Computed values

CsCl-type OsSi was studied in PBEsol, where its volume equals 12.7 Å³/atom. As measured, OsSi (P213) has a volume of 13.22 Å³/atom (diffraction).
Within PBE, B2 NiGa ((110) biaxial strain, ε = -1%) is found to have a theoretical band gap of 0.00 eV.
Within r2SCAN, Zn2FeBiO6 (Cmc21) is found to have a largest spin moment on one atom of 3.930 μB.
Within PBE, AgCuO4 (Imma) (-1% strain applied along the [010] axis) is found to have a density of states within about 0.4 eV of the Fermi level of 0.691 states/eV per atom, a spin polarisation near the Fermi level of -1.67 %, a largest spin moment on one atom of 0.024 μB, an energy relative to the unstrained cell of 0.541 meV/atom and a uniaxial stress, positive in tension of -1.149 GPa.
TiCoAgAl (P4mm) was studied in EAM (force field) (remark: doubtful: it relaxed to a cell whose proportions differ from the given one's by over 8%), where its bulk modulus equals 108 GPa.
Within r2SCAN, fcc Au ((001) biaxial strain, ε = -1.5%) is found to have a density of states within about 0.2 eV of the Fermi level of 0.269 states/eV per atom, a mean Fermi velocity of 14.29 10⁵ m/s, an energy relative to the unstrained cell of 1.801 meV/atom and a mean in-plane stress, positive in tension of -1.036 GPa.
Within PBEsol, Yb2RbTlS2Se2 (R3m) ((0001) biaxial strain, ε = -3.6%) is found to have a volume of 25.3 Å³/atom.
Ge2C3 (R-3m) was studied in r2SCAN, where its volume equals 10.9 Å³/atom.